[r2SCAN meta-GGA] GaP3O9 (space group Cc): calculated band gap = 6.0 eV
[r2SCAN meta-GGA] B4 Ca1 Fe1 (space group Pbam): calculated band gap = 0.0 eV
[HSE06 hybrid DFT] C14H10ClN3Pd (space group C2/c): calculated band gap = 2.6 eV
[r2SCAN meta-GGA] O3 Pb1 Rb2 (space group Pnma): calculated band gap = 1.9 eV
[HSE06 hybrid DFT] AuSiF6 (space group P-1): calculated band gap = 3.2 eV
[r2SCAN meta-GGA] NdMg2Ag (space group Fm-3m) (remark: 4f levels left out): calculated band gap = 0.0 eV
[HSE06 hybrid DFT] Ag1 Bi1 Se2 (space group R-3m): calculated band gap = 1.7 eV; vs expt.: Ag1 Bi1 Se2 (P-3m1): band gap = 0.6 eV (at an unstated temperature)
[HSE06 hybrid DFT] ordered Hf0.25Zr0.25Ti0.5N (space group P2/m): calculated band gap = 0.0 eV
[r2SCAN meta-GGA] Ca5CuAg2 (space group Pbam): calculated band gap = 0.0 eV
[r2SCAN+rVV10] Ag1 Ba1 Na1 Se4 Sn1 (space group I-4): calculated band gap = 1.1 eV
[r2SCAN meta-GGA] MgPtBi (space group F-43m): calculated band gap = 0.0 eV
[r2SCAN meta-GGA] C3 In3 V2 Zr4 (space group C2/c): calculated band gap = 0.0 eV